Simulation summary

cubic double perovskite barium yttrium niobate, (110) plane strained biaxially by -0.75% | HSE06@PBE | calculated bandgap energy: 4.81 eV [measured: unstrained Ba2YNbO6 (Fm-3m): band gap = 3.8 eV (powder, diffuse reflectance)]